At the MACE-MPA-0+D3(BJ) (machine-learned potential) level, KAuTe5 (space group Ibam) (remark: doubtful: it relaxed to a cell whose proportions differ from the given one's by over 8%) shows a GH of 7.17 GPa, a modulus of elasticity (Hill average) of 19.69 GPa, a Hill-averaged Poisson ratio of 0.373, a speed of sound (longitudinal, polycrystalline) of 2.338 km s⁻¹, a transverse wave speed cT in a polycrystalline solid of 1.051 km s⁻¹ and a Debye temperature derived from elastic moduli of 111.2 K. At the PBEsol+D3 level, zinc-blende CdTe (space group F-43m) (+1.5% biaxial strain in the (001) plane, other dimensions held) shows an energy relative to the unstrained structure of 3.960 meV per atom and an avg. in-plane stress (+ = tension) of 1.372 GPa. According to HSE03, V2SSe3 (space group P3m1) has a maximum local spin moment of 1.110 μ_B. At the PET-OMat-S (machine-learned potential) level, pyrargyrite (silver thioantimonite) (space group R3c) shows a mean atomic volume of 23.6 Å³/atom. Experiment gives it a volume of 21.94 Å³/atom (diffraction). According to revTPSS, V2CSi (space group R-3m) (remark: doubtful: it includes the strain energy of another functional's geometry) has an E_f of -0.54 eV per atom. At the SevenNet-l3i5 (machine-learned potential) level, fluorite-type CoSi2 (space group Fm-3m) (-1% biaxial strain in the (001) plane) shows a softest optical mode frequency at q = 0 (negative if unstable) of 286.9 cm^-1. According to PBEsol, RbBr (rubidium bromide) (space group Fm-3m) (at the lattice parameters of RbCl) has an average nearest-neighbor distance ⟨dNN⟩ of 3.272 angstrom and a mean distance between the bromine site and the 6 closest atoms of 3.272 angstrom. According to PBEsol, Ba10InAl10Bi (space group Pmm2) has a calculated band-gap energy of 0.00 eV. At the MACE-MPA-0 (machine-learned potential) level, cubic lanthanum cobaltite (at a pressure of 5 GPa) shows a mean atomic volume of 11.3 Å³/atom. As measured, LaCoO3 (Pm-3m) at ambient pressure has a volume of 11.15 Å³/atom (diffraction). At the HSEsol level, Ag2InScO4 (space group P-3m1) shows a calculated lowest direct bandgap of 3.118 eV. According to PBEsol, Fe2Co2Ni (space group I4mm) has an a-axis lattice constant of 2.808 angstrom, a c-axis lattice parameter of 13.73 angstrom, a crystallographic density Dx of 8.845 g/cc, an average nearest-neighbor distance ⟨dNN⟩ of 2.399 angstrom, a distance from iron to the closest atom in its first coordination shell of 2.403 angstrom and a longest Fe bond length in the first coordination shell of 2.808 angstrom. According to PBE, InGa3As2Sb2 (space group Cmm2) has a longest In bond length in the first coordination shell of 2.792 angstrom. At the PBE+D3(BJ) level, WSSe (space group R3m) shows an a-axis lattice constant of 3.220 angstrom, a c-axis lattice parameter of 18.55 angstrom, a crystallographic density Dx of 8.820 g/cc and an average nearest-neighbor distance ⟨dNN⟩ of 2.452 angstrom. At the HSE06@PBE level, wurtzite zinc selenide (space group P6_3mc) (+2.4% (10-10) biaxial strain) shows a calculated lowest direct bandgap of 1.859 eV. Measurements on unstrained ZnSe (wurtzite, P63mc) find a band gap of 2.8 eV (300 K, direct). According to MS2, CdZn5S4Se2 (space group P3m1) has an electron effective mass m* of 0.16 m₀. At the r²SCAN+D3(BJ)-ATM level, calcite calcium carbonate (space group R-3c) (remark: without LO-TO splitting) shows a highest optical phonon frequency at Γ of 1447 cm^-1. Experiment gives CaCO3 (calcite, R-3c) a highest zone-centre phonon of 1440 cm⁻¹ (powder, film, micro-Raman). According to revPBE, YScIn2N4 (space group Cm) has a calculated band-gap energy of 1.22 eV. At the r²SCAN level, a sheet of VOBr shows an ionization potential of 5.55 eV. At the PBEsol level, SrC2N2S2 (space group C2/c) (-2.4% uniaxial strain along [010], other dimensions held) shows an average nearest-neighbor distance ⟨dNN⟩ of 1.518 angstrom, a distance from carbon to the closest atom in its first coordination shell of 1.188 angstrom and a longest C bond length in the first coordination shell of 1.188 angstrom. According to PBE, TiTaMo4 (space group Amm2) has a longest Ti bond length in the first coordination shell of 3.208 angstrom. According to HSE06, ScHf2TaO8 (space group I-4) (+3% biaxial strain in the (001) plane) has a calculated band-gap energy of 5.11 eV. According to PBE, orthorhombic nickel germanide has an E_f of -0.26 eV per atom. At the PBEsol level, alpha-copper indium diselenide shows a mean atomic volume of 24.1 Å³/atom. Measurements on it find a volume of 24.24 Å³/atom (diffraction). According to PBEsol, B2 iron rhodium (space group Pm-3m) has a Debye temperature derived from elastic moduli of 414.6 K.